GaBP2 (R3m) (+1% uniaxial strain along [0001], other dimensions held) was studied in MACE-MPA-0 (machine-learned potential) (remark: without LO-TO splitting), where its highest-frequency Γ mode without LO–TO splitting equals 538 cm^-1. Within DFT (PBEsol), LuAlP2 (P3m1) (remark: without LO-TO splitting) is found to have a highest-frequency Γ mode without LO–TO splitting of 400 cm^-1. ordered Sn0.5Si0.5O2 (P-6m2) was studied in DFT-LDA (remark: without LO-TO splitting), where its highest-frequency Γ mode without LO–TO splitting equals 1198 cm^-1. Ta2I (C2/m) was studied in PET-MAD-S 1.6 (machine-learned potential) (remark: without LO-TO splitting), where its highest-frequency Γ mode without LO–TO splitting equals 212 cm^-1. tin monoxide (Pmn2_1) (+1% uniaxial strain along [001]) was studied in PET-OMat-S+D3(BJ) (machine-learned potential) (remark: without LO-TO splitting), where its highest-frequency Γ mode without LO–TO splitting equals 467 cm^-1. RuSi2 (Fm-3m) was studied in r2SCAN meta-GGA (remark: without LO-TO splitting), where its highest-frequency Γ mode without LO–TO splitting equals 267 cm^-1. Within PET-MAD-S 1.6 (machine-learned potential), ZrTa2 (I4/mmm) (+1.5% uniaxial strain along [001]) (remark: without LO-TO splitting) is found to have a highest-frequency Γ mode without LO–TO splitting of 143 cm^-1. Within DFT (PBEsol), ordered In0.5Ga0.5Te (I4/mcm) (+1.6% uniaxial strain along [001]) (remark: without LO-TO splitting) is found to have a highest-frequency Γ mode without LO–TO splitting of 216 cm^-1. In the lab, PbF2 (Fm-3m) shows a highest zone-centre phonon of 257 cm⁻¹ (300 K, Raman scattering). lead fluoride (Fm-3m) was studied in PET-MAD-S 1.6 (machine-learned potential) (remark: without LO-TO splitting), where its highest-frequency Γ mode without LO–TO splitting equals 252 cm^-1. Li2ZnO4 (I41/amd) was studied in MACE-MPA-0 (machine-learned potential) (remark: doubtful; without LO-TO splitting), where its highest-frequency Γ mode without LO–TO splitting equals 497 cm^-1. HfZrN2 (P-6m2) was studied in PET-OMat-S (machine-learned potential) (remark: without LO-TO splitting), where its highest-frequency Γ mode without LO–TO splitting equals 626 cm^-1. When ZnO (P63mc) is measured, the highest zone-centre phonon is 552 cm⁻¹ (the silent B1 mode, at 10 K, by inelastic neutron scattering, on a single crystal). rock-salt ZnO (Fm-3m) was studied in PET-OMat-S (machine-learned potential) (remark: without LO-TO splitting), where its highest-frequency Γ mode without LO–TO splitting equals 211 cm^-1. In experiments on unstrained AlSb (F-43m), the highest zone-centre phonon is 319 cm⁻¹ (infrared reststrahlen reflectivity). wurtzite aluminum antimonide (-2.4% biaxial strain in the (0001) plane) was studied in DFT (PBE) (remark: without LO-TO splitting), where its highest-frequency Γ mode without LO–TO splitting equals 320 cm^-1. rock-salt LaAs (Fm-3m) (+0.5% uniaxial strain along [111]) was studied in PET-OMAD-S (machine-learned potential) (remark: without LO-TO splitting), where its highest-frequency Γ mode without LO–TO splitting equals 112 cm^-1. AlB2P2Sb (P3m1) was studied in DFT (PBE) (remark: without LO-TO splitting), where its highest-frequency Γ mode without LO–TO splitting equals 693 cm^-1. Within DFT-LDA, Pb2OSe (P-4m2) (remark: without LO-TO splitting) is found to have a highest-frequency Γ mode without LO–TO splitting of 173 cm^-1. NiCu3Al8 (C2) was studied in SevenNet-0 (machine-learned potential) (remark: without LO-TO splitting), where its highest-frequency Γ mode without LO–TO splitting equals 283 cm^-1. MgCdHg3S5 (Imm2) was studied in r2SCAN meta-GGA (remark: without LO-TO splitting), where its highest-frequency Γ mode without LO–TO splitting equals 347 cm^-1. Sn2SSe (P4/mmm) (-1.6% uniaxial strain along [100]) was studied in r2SCAN meta-GGA (remark: without LO-TO splitting), where its highest-frequency Γ mode without LO–TO splitting equals 94 cm^-1. Within PBE+D3(BJ), GeSSe (P3m1) (remark: without LO-TO splitting) is found to have a highest-frequency Γ mode without LO–TO splitting of 376 cm^-1. Within SevenNet-0 (machine-learned potential), ordered HgS0.25Se0.75 (Pm) (remark: without LO-TO splitting) is found to have a highest-frequency Γ mode without LO–TO splitting of 223 cm^-1. Co4Ni3Al7 (P3m1) was studied in SevenNet-l3i5 (machine-learned potential) (remark: without LO-TO splitting), where its highest-frequency Γ mode without LO–TO splitting equals 397 cm^-1. Within SevenNet-l3i5 (machine-learned potential), PtPdSi (P-62m) (-1% biaxial strain in the (0001) plane) (remark: without LO-TO splitting) is found to have a highest-frequency Γ mode without LO–TO splitting of 363 cm^-1. SnPtTe4 (P-3m1) was studied in DFT-LDA (remark: without LO-TO splitting), where its highest-frequency Γ mode without LO–TO splitting equals 169 cm^-1.